Calculated properties

crystal; symmetry; case; theory; remark; result; measured
HfGeSiN4; Cm, monoclinic; -; DFT-PBEsol; -; "volumetric mass density 7.460 g/cc; average nearest-neighbor distance 1.872 Å; cell length a 10.33 Å; b-axis lattice constant 5.945 Å; c-axis length 5.871 Å; β (conventional cell) 124.1 °"; -
Sb3InO4Se2; Amm2, orthorhombic; 8 GPa; DFT-PBEsol; -; DOS within ~0.2 eV of E_F 0.078 states/eV per atom; -
Li6CaCl8; Fm-3m; -; SevenNet-0 (machine-learned potential); -; ΔE_f -1.97 eV per atom; -
ReMoSSe3; P3m1; -; DFT (LDA); -; volume 18.3 Å³/atom; -
rhombohedral Sb; R-3m, rhombohedral; -2.4% (0001) biaxial strain; DFT-r2SCAN; -; computed band gap 0.00 eV; unstrained Sb (amorphous): band gap 0.1 eV
WC-type NbN; P-6m2, hexagonal; +0.75% (0001) biaxial strain; SevenNet-0 (machine-learned potential); -; volume 11.2 Å³/atom; unstrained NbN (P-6m2): volume 10.44 Å³/atom (diffraction)
cobalt zinc oxide Co2ZnO3; C2/m, monoclinic; magnetic moments reversed on every other (010) plane; DFT-PBE; -; "volumetric mass density 6.504 g/cc; average nearest-neighbor distance 2.083 Å"; -
zirconium sulfide ZrS2; -; isolated sheet, uniaxially strained by +1.5% along a shortest lattice vector, transverse dimensions unchanged; WC; -; EA 5.32 eV; -
ordered YRe2Si0.5Ge0.5C; Amm2, orthorhombic; +1.6% (001) biaxial strain; DFT-PBE; -; volume 16.2 Å³/atom; -
platinum cobalt nickel silicide PtCoNiSi6; I4mm, tetragonal; -; MACE-MPA-0 (machine-learned potential); -; volume 14.2 Å³/atom; -
tetragonal ZrOS; P4/nmm; -; SevenNet-l3i5 (machine-learned potential); -; volume 14.1 Å³/atom; ZrOS (P213): volume 15.40 Å³/atom (diffraction)
lead tin cadmium telluride PbSnCdTe3; I4mm, tetragonal; -; DFT-PBE; -; DOS within ~0.2 eV of E_F 0.158 states/eV per atom; -
PrCr2Sb; I41/amd; -; DFT-PBE; 4f levels left out; computed gap between occupied and unoccupied bands at the sampled k-points (may overestimate the band gap, reported as 0 below 0.1 eV) 0.00 eV; -
Ti2HfSiO8; Pm, monoclinic; ε_[010] = +3%, uniaxial; DFT-PBEsol; -; "m_h* (harmonic average over directions) 1.720 m_0; strain energy per atom 9.932 meV/atom; uniaxial stress (tension positive) 10.26 GPa"; -
Ru-Pt-Ni compound Ru5Pt3Ni2; P2/m, monoclinic; -; MACE-MPA-0 (machine-learned potential); without LO-TO splitting; highest Γ-point phonon frequency 216 cm-1; -
Ag3Zn; Pm-3m; on the lattice of Hg3Zn; PBE+SOC; doubtful; mean Fermi velocity ⟨v_F⟩ 10.40 10⁵ m/s; -
AsGa2AlN4; P-4m2; at 3 GPa; DFT-PBEsol; -; change in cell volume -1.849 %; -
tin lead zirconium oxide SnPbZr2O6; Pmm2, orthorhombic; +1.5% [010] uniaxial strain, lateral dimensions fixed; DFT-PBE; -; "m_h* (harmonic average over directions) 0.614 m_0; strain energy per atom 1.799 meV/atom; uniaxial stress (tension positive) 2.900 GPa"; -
zinc telluride ZnTe; -; +1.5% (001) biaxial strain; PBE+D3; -; "strain energy per atom 2.198 meV/atom; average in-plane normal stress (+ tensile, − compressive) 0.843 GPa"; -
TiHf3CN3; P4mm, tetragonal; +2% biaxial (110) strain at constant perpendicular cell length; DFT-r2SCAN; -; "average nearest-neighbor distance 2.200 Å; shortest center-to-vertex distance in the C coordination polyhedron 2.191 Å; first-shell C bond distance (max.) 2.295 Å"; -
beta-FeB; Pnma, orthorhombic; -0.75% (001) biaxial strain; DFT-PBE; -; volume 8.0 Å³/atom; unstrained FeB (Pnma): volume 8.23 Å³/atom (300 K, diffraction)
ordered Si0.5Ge2.5N4; I-4, tetragonal; +1% (001) biaxial strain; DFT-PBE; -; "strain energy per atom 1.799 meV/atom; average in-plane normal stress (+ tensile, − compressive) 2.684 GPa"; -
zinc-blende HgSe; -; +2.4% (111) biaxial strain; DFT-PBEsol; -; volume 29.8 Å³/atom; unstrained HgSe (F-43m): volume 28.07 Å³/atom (diffraction)
ordered YGa0.5Al0.5O3; R3, rhombohedral; -; SevenNet-0+D3(BJ) (machine-learned potential); -; min. optical phonon freq. at Γ (imag. as negative) 108.9 cm-1; -